Computed values

germanium carbide in R-3m, no. 166, (11-20) surface plane, 13.0 Å slab / DFT-LDA / calculated electronic band gap: 0.00 eV
rocksalt thallium bromide in Fm-3m, no. 225, (110) surface plane, 18.6 Å slab / PW91 / calculated electronic band gap: 2.25 eV; vs measured: bulk TlBr (CsCl type, Pm-3m): band gap 2.68 eV (indirect)
AsBiF10 in P4/m, no. 83 / HSE06 hybrid DFT / calculated electronic band gap: 4.28 eV
Ge2Sb2SeTe4 in Cm, no. 8 / r2SCAN meta-GGA / calculated electronic band gap: 0.29 eV; vs measured: Ge2Sb2SeTe4 (alloy, R-3m): band gap 0.59 eV (film, FTIR reflectance and ellipsometry)
CoMnSb4 in P2/m, no. 10 / GGA-PBEsol / calculated electronic band gap: 0.00 eV
CsF6RbSn in P3m1, no. 156 / HSE06 hybrid DFT / calculated electronic band gap: 7.82 eV
tetragonal zirconium oxysulfide in P4/nmm, no. 129, (100) surface plane, 5.4 Å slab / HSE06@PBE / calculated electronic band gap: 2.72 eV
rosiaite (lead metaantimonate) / GGA-PBE / calculated electronic band gap: 1.94 eV; vs measured: band gap 3.54 eV (powder, UV-vis diffuse reflectance)
Mg3Zn2O5 in Immm / HSE06 hybrid DFT / calculated electronic band gap: 4.25 eV
Bi2GeO7Sn in Imma, no. 74 / HSEsol / calculated electronic band gap: 3.61 eV
CdMnSSe in R3m, no. 160 / DFT-LDA (remark: not the ground state) / calculated electronic band gap: 0.00 eV
CdPbSTe in R3m, no. 160, (11-20) surface plane, 8.4 Å slab / HSE06@PBE / calculated electronic band gap: 1.79 eV